Computed values

- trigonal Cd<sub>2</sub>ZnS<sub>2</sub>Se (No. 156): WC computed minimum direct band gap 0.463 eV
- rhombohedral ScBi<sub>2</sub>GaO<sub>6</sub> (No. 146), on the lattice of ScBi2AlO6: RPBE electron effective mass 0.63 m_0
- monoclinic Cd<sub>2</sub>ZnTe<sub>3</sub> (No. 8): PET-MAD-S 1.6 (machine-learned potential) ΔE<sub>f</sub> -0.57 eV/atom
- Ta2Mo2TiC5 (I4/mmm): SevenNet-l3i5 (machine-learned potential) incompressibility 294 GPa
- Si3Ge5 (Cm): BLYP (remark: doubtful: it includes the strain energy of another functional's geometry) ΔE<sub>f</sub> 0.08 eV/atom
- rhombohedral Na<sub>3</sub>SbSeS<sub>3</sub> (No. 160), -1.5% biaxial strain in the (0001) plane: r2SCAN hole conductivity effective mass (directional harmonic mean) 0.935 m_0, strain energy 1.412 meV atom⁻¹, average in-plane normal stress (+ tensile, − compressive) -0.643 GPa
- Cs2HgS2 (Pbam): GLLB-SC computed energy band gap 4.46 eV
- cubic Ca<sub>3</sub>Pb (No. 221), -1% biaxial strain in the (110) plane: PET-OMat-S (machine-learned potential) strain energy 1.174 meV atom⁻¹, average in-plane normal stress (+ tensile, − compressive) -0.585 GPa
- alpha-lithium aluminate (No. 166), -0.75% biaxial strain in the (0001) plane: PBEsol+D3(BJ) (remark: doubtful) hole conductivity effective mass (directional harmonic mean) 1.661 m_0
- tetragonal Ga<sub>7</sub>AlP<sub>8</sub> (No. 115): HSE06@PBE computed energy band gap 2.20 eV
- Li5PS4Cl2 (Amm2), +1.5% uniaxial strain along [010]: PBE hole conductivity effective mass (directional harmonic mean) 1.665 m_0, strain energy 0.523 meV atom⁻¹, uniaxial stress (tension positive) 0.597 GPa
- tetragonal Fe<sub>2</sub>YSi<sub>2</sub> (No. 139), on the lattice of Fe2ZrSi2: PBEsol mean density of states in a window of roughly ±0.2 eV centred on E<sub>F</sub> 0.886 states/eV per atom, direction-averaged Drude plasma frequency 4.288 eV, unscreened plasma energy in the basal plane 3.724 eV, c-axis Drude plasma frequency 5.237 eV, orientationally averaged ρλ figure of merit 9.609 10⁻¹⁶ Ω m², ab-plane ρ × λ 11.53 10⁻¹⁶ Ω m²
- orthorhombic Sn<sub>2</sub>HfTiO<sub>6</sub> (No. 38), +2.4% uniaxial strain along [001]: PBEsol hole conductivity effective mass (directional harmonic mean) 0.498 m_0, strain energy 2.406 meV atom⁻¹, uniaxial stress (tension positive) 2.632 GPa
- orthorhombic TiTaSi<sub>2</sub> (No. 47), on the lattice of TiVSi2: SCAN mean density of states in a window of roughly ±0.2 eV centred on E<sub>F</sub> 0.470 states/eV per atom, Fermi velocity averaged over the Fermi surface 5.888 10⁵ m/s
- antiperovskite Ti<sub>3</sub>TlC: PBE lowest optical phonon frequency at Γ (imaginary shown as negative) 138.8 cm^-1
- hexagonal diamond (carbon): PET-MAD-S 1.6 (machine-learned potential) volume per atom 5.7 Å³ per atom [expt.: volume 5.66 Å³/atom (diffraction)]
- hexagonal Mn<sub>6</sub>AlBSb (No. 174), no spin: LDA mean density of states in a window of roughly ±0.2 eV centred on E<sub>F</sub> 2.070 states/eV per atom
- Ta2MoLi (Fm-3m): PET-OMAD-S (machine-learned potential) G<sub>H</sub> 55.67 GPa, Young's modulus (Voigt–Reuss–Hill average) 150.4 GPa, elastic stiffness constant C<sub>11</sub> 220.1 GPa, elastic stiffness constant C<sub>12</sub> 142.4 GPa, elastic stiffness constant C<sub>44</sub> 70.88 GPa, VRH Poisson's ratio 0.351
- monoclinic Cu<sub>6</sub>SeS<sub>5</sub> (No. 8), -2.4% biaxial strain in the (010) plane: r2SCAN a 6.467 Å, cell length b 3.856 Å, c-axis lattice parameter 16.08 Å, calculated density 5.139 g/cc, average nearest-neighbor distance ⟨d<sub>NN</sub>⟩ 2.205 Å, smallest first-neighbour distance of selenium 2.224 Å
- orthorhombic Na<sub>5</sub>MnO<sub>4</sub> (No. 31), no spin: PBE volume per atom 13.9 Å³ per atom
- tetragonal ZrTiS<sub>4</sub> (No. 115): r2SCAN computed energy band gap 0.50 eV
- tetragonal Ni<sub>9</sub>GaAl<sub>2</sub> (No. 123), +1% uniaxial strain along [100]: LDA volume per atom 10.6 Å³ per atom
- hexagonal WMoCo<sub>6</sub> (No. 187), at 2.5 GPa: PBEsol computed energy band gap 0.00 eV
- rhombohedral KLiNb<sub>2</sub>S<sub>6</sub> (No. 155): PBEsol volume per atom 20.5 Å³ per atom